DFT results

- praseodymium titanium antimonide Pr₃TiSb₅ (No. 193): Boltzmann equation in r2SCAN share of the lattice thermal conductivity that is tunnelling between modes at 300 K by the Boltzmann equation in r2SCAN 10.00 %, mean width of the phonons, as a share of their frequency, at 300 K by the Boltzmann equation in r2SCAN 1.40 %
- lanthanum copper antimonide La₃Cu₃Sb₄ (No. 220): Boltzmann equation in r2SCAN share of the lattice thermal conductivity that is tunnelling between modes at 300 K by the Boltzmann equation in r2SCAN 11.37 %, ratio of the best direction's lattice thermal conductivity to the worst's at 300 K by the Boltzmann equation in r2SCAN 1.00, lattice thermal conductivity in r2SCAN at 300 K in the worst direction 2.42 W/(m K), mean width of the phonons, as a share of their frequency, at 300 K by the Boltzmann equation in r2SCAN 1.06 %, mean lattice thermal conductivity at 300 K by the Boltzmann equation in r2SCAN 2.42 W/(m K) [experimental value: thermal conductivity = 2.5 W/(m K) (300 K, less the electrons' part)]
- indium titanate (No. 62): Boltzmann equation in r2SCAN share of the lattice thermal conductivity that is tunnelling between modes at 300 K by the Boltzmann equation in r2SCAN 15.29 %, ratio of the best direction's lattice thermal conductivity to the worst's at 300 K by the Boltzmann equation in r2SCAN 1.31, lattice thermal conductivity in its worst direction at 300 K by the Boltzmann equation in r2SCAN 4.49 W/(m K), mean width of the phonons, as a share of their frequency, in r2SCAN at 300 K 3.5 %, mean lattice thermal conductivity at 300 K by the Boltzmann equation in r2SCAN 5.23 W/(m K)
- Cu2MgSiSe4 (Pmn21): Boltzmann equation in r2SCAN share of the lattice thermal conductivity that is tunnelling between modes at 300 K by the Boltzmann equation in r2SCAN 4.00 %, ratio of the best direction's lattice thermal conductivity to the worst's at 300 K by the Boltzmann equation in r2SCAN 1.20, lattice thermal conductivity in its worst direction at 300 K by the Boltzmann equation in r2SCAN 3.10 W/(m K), mean width of the phonons, as a share of their frequency, at 300 K by the Boltzmann equation in r2SCAN 2.30 %, mean lattice thermal conductivity in r2SCAN at 300 K 3.51 W/(m K)
- rhodium sesquioxide (No. 60): Boltzmann equation in r2SCAN share of the lattice thermal conductivity that is tunnelling between modes at 300 K by the Boltzmann equation in r2SCAN 1.00 %, ratio of the best direction's lattice thermal conductivity to the worst's at 300 K by the Boltzmann equation in r2SCAN 1.18, lattice thermal conductivity in its worst direction at 300 K by the Boltzmann equation in r2SCAN 44.01 W/(m K), mean width of the phonons, as a share of their frequency, at 300 K by the Boltzmann equation in r2SCAN 0.40 %, mean lattice thermal conductivity at 300 K by the Boltzmann equation in r2SCAN 48.72 W/(m K), mean lattice thermal conductivity in r2SCAN at 300 K in grains of 20 nm 9.45 W/(m K)
- chalcopyrite copper gallium disulfide: Boltzmann equation in r2SCAN share of the lattice thermal conductivity that is tunnelling between modes at 300 K by the Boltzmann equation in r2SCAN 1.52 %, ratio of the best direction's lattice thermal conductivity to the worst's at 300 K by the Boltzmann equation in r2SCAN 1.13, lattice thermal conductivity in its worst direction at 300 K by the Boltzmann equation in r2SCAN 10.66 W/(m K), mean width of the phonons, as a share of their frequency, at 300 K by the Boltzmann equation in r2SCAN 2.78 %, mean lattice thermal conductivity at 300 K by the Boltzmann equation in r2SCAN 11.11 W/(m K) [experimental value: thermal conductivity = 9.3 W/(m K) (295 K)]
- scandium indium sulfide Sc₃InS₆ (No. 146): Boltzmann equation in r2SCAN+rVV10 share of the lattice thermal conductivity that is tunnelling between modes at 300 K by the Boltzmann equation in r2SCAN 9.18 %, ratio of the best direction's lattice thermal conductivity to the worst's at 300 K by the Boltzmann equation in r2SCAN 1.16, lattice thermal conductivity in its worst direction at 300 K by the Boltzmann equation in r2SCAN 2.94 W/(m K), mean width of the phonons, as a share of their frequency, at 300 K by the Boltzmann equation in r2SCAN 2.21 %, mean lattice thermal conductivity at 300 K by the Boltzmann equation in r2SCAN 3.10 W/(m K)
- PdSeS (No. 19): Boltzmann equation in r2SCAN+rVV10 share of the lattice thermal conductivity that is tunnelling between modes at 300 K by the Boltzmann equation in r2SCAN 0.59 %, ratio of the best direction's lattice thermal conductivity to the worst's at 300 K by the Boltzmann equation in r2SCAN 9.23, lattice thermal conductivity in its worst direction at 300 K by the Boltzmann equation in r2SCAN 2.16 W/(m K), mean width of the phonons, as a share of their frequency, at 300 K by the Boltzmann equation in r2SCAN 0.68 %, mean lattice thermal conductivity at 300 K by the Boltzmann equation in r2SCAN 12.91 W/(m K)
- scandium tin telluride Sc₂SnTe₄ (No. 12): Boltzmann equation in r2SCAN share of the lattice thermal conductivity that is tunnelling between modes at 300 K by the Boltzmann equation in r2SCAN 11.39 %, ratio of the best direction's lattice thermal conductivity to the worst's at 300 K by the Boltzmann equation in r2SCAN 1.65, lattice thermal conductivity in its worst direction at 300 K by the Boltzmann equation in r2SCAN 0.85 W/(m K), mean width of the phonons, as a share of their frequency, at 300 K by the Boltzmann equation in r2SCAN 3.68 %, mean lattice thermal conductivity at 300 K by the Boltzmann equation in r2SCAN 1.10 W/(m K), mean lattice thermal conductivity in r2SCAN at 300 K in grains of 50 nm 0.8 W/(m K)
- calcium aluminum nitride Ca₃AlN₃ (No. 14): Boltzmann equation in r2SCAN share of the lattice thermal conductivity that is tunnelling between modes at 300 K by the Boltzmann equation in r2SCAN 20.93 %, ratio of the best direction's lattice thermal conductivity to the worst's at 300 K by the Boltzmann equation in r2SCAN 1.12, lattice thermal conductivity in its worst direction at 300 K by the Boltzmann equation in r2SCAN 3.20 W/(m K), mean width of the phonons, as a share of their frequency, at 300 K by the Boltzmann equation in r2SCAN 2.50 %, mean lattice thermal conductivity at 300 K by the Boltzmann equation in r2SCAN 3.35 W/(m K), mean lattice thermal conductivity in r2SCAN at 300 K in grains of 20 nm 2.05 W/(m K)
- Bi2Se3 (R-3m): Boltzmann equation in r2SCAN+rVV10 share of the lattice thermal conductivity that is tunnelling between modes at 300 K by the Boltzmann equation in r2SCAN 7.00 %, ratio of the best direction's lattice thermal conductivity to the worst's at 300 K by the Boltzmann equation in r2SCAN 3.34, lattice thermal conductivity in its worst direction at 300 K by the Boltzmann equation in r2SCAN 0.80 W/(m K), mean width of the phonons, as a share of their frequency, at 300 K by the Boltzmann equation in r2SCAN 3.60 %, mean lattice thermal conductivity in r2SCAN with dispersion forces at 300 K 2.04 W/(m K) [experimental value: thermal conductivity = 1.8 W/(m K) (300 K, less the electrons' part)]
- praseodymium oxyselenide (No. 164): Boltzmann equation in r2SCAN share of the lattice thermal conductivity that is tunnelling between modes at 300 K by the Boltzmann equation in r2SCAN 0.76 %, ratio of the best direction's lattice thermal conductivity to the worst's at 300 K by the Boltzmann equation in r2SCAN 1.46, lattice thermal conductivity in r2SCAN at 300 K in the worst direction 10.17 W/(m K), mean width of the phonons, as a share of their frequency, at 300 K by the Boltzmann equation in r2SCAN 1.30 %, mean lattice thermal conductivity at 300 K by the Boltzmann equation in r2SCAN 13.26 W/(m K)
- lanthanum bismuth selenide LaBiSe (No. 129): Boltzmann equation in r2SCAN share of the lattice thermal conductivity that is tunnelling between modes at 300 K by the Boltzmann equation in r2SCAN 2.16 %, mean width of the phonons, as a share of their frequency, at 300 K by the Boltzmann equation in r2SCAN 1.43 %
- SnTe2 (P-3m1): Boltzmann equation in r2SCAN+rVV10 (remark: relaxed again to a c axis 13% longer than its try's) share of the lattice thermal conductivity that is tunnelling between modes at 300 K by the Boltzmann equation in r2SCAN 3.00 %, mean width of the phonons, as a share of their frequency, at 300 K by the Boltzmann equation in r2SCAN 3.10 %
- zinc tantalum nitride Zn₂TaN₃ (No. 36): Boltzmann equation in r2SCAN share of the lattice thermal conductivity that is tunnelling between modes at 300 K by the Boltzmann equation in r2SCAN 0.81 %, ratio of the best direction's lattice thermal conductivity to the worst's at 300 K by the Boltzmann equation in r2SCAN 1.17, lattice thermal conductivity in its worst direction at 300 K by the Boltzmann equation in r2SCAN 21.52 W/(m K), mean width of the phonons, as a share of their frequency, at 300 K by the Boltzmann equation in r2SCAN 0.82 %, mean lattice thermal conductivity in r2SCAN at 300 K 22.89 W/(m K)
- ScSbSe₃ (No. 11): Boltzmann equation in r2SCAN+D4 share of the lattice thermal conductivity that is tunnelling between modes at 300 K by the Boltzmann equation in r2SCAN 2.83 %, mean lattice thermal conductivity at 300 K by the Boltzmann equation in r2SCAN 3.85 W/(m K), mean width of the phonons, as a share of their frequency, in r2SCAN with dispersion forces at 300 K 1.5 %, lattice thermal conductivity in its worst direction at 300 K by the Boltzmann equation in r2SCAN 0.90 W/(m K), ratio of the lattice thermal conductivity in r2SCAN with dispersion forces at 300 K in the best direction to that in the worst 7